Within DFT-PBEsol, HfGaB₄ in Immm, no. 71 is found to have a formation energy of -0.29 eV per atom.

C4HN5 in P21/c was studied in r2SCAN+D3(BJ)-ATM, where its volume equals 12.4 Å³ per atom. Experimentally, it has a volume of 12.52 Å³/atom (110 K, diffraction).

Within DFT-PBEsol, In₂AsP in P4/mmm, no. 123 (remark: doubtful) is found to have a mean Fermi velocity of 6.789 10⁵ m/s.

Cs2NaLi2Br5 in P1 (+3% uniaxial strain along [100], other dimensions held) was studied in DFT-HSE06, where its calculated smallest direct gap equals 5.385 eV.

Within DFT-PBEsol, Ag5Al4 in Immm is found to have a density of states within about 0.2 eV of the Fermi level of 0.354 states/eV per atom.

titanium tritelluride in P2₁/m, no. 11 (uniaxial strain ε = +3% along [100]) was studied in optB88-vdW, where its density of states within about 0.2 eV of the Fermi level equals 0.369 states/eV per atom.

Ag₅PO₄F₂ in Amm2, no. 38 (uniaxial strain ε = +1.5% along [100]) was studied in DFT-r2SCAN, where its calculated smallest direct gap equals 0.589 eV.

TiW₃C₂N₂ in P3m1, no. 156 (in the unit cell of CrW₃C₂N₂) was studied in PBEsol+DMFT, where its largest lasting moment of a d shell in the paramagnet equals 0.179 μB, its largest instantaneous moment of a d shell equals 1.521 μB and its mass enhancement of the quasiparticles equals 1.118.

Within rVV10, carbon diselenide in Pnma, no. 62 is found to have a volume of 28.1 Å³ per atom.

Within DFT-PBEsol, rubidium dibromoiodide in R-3m, no. 166 is found to have a volume of 53.1 Å³ per atom.

Sr2BiSbO6 in R-3 (at 12 GPa) was studied in N12, where its hole mass (harmonic mean over directions) equals 1.128 m_e.

GeSc₂S₄ in C2/m, no. 12 was studied in DFT-r2SCAN, where its mean distance from the Sc site to its 6 nearest neighbours equals 2.601 Å.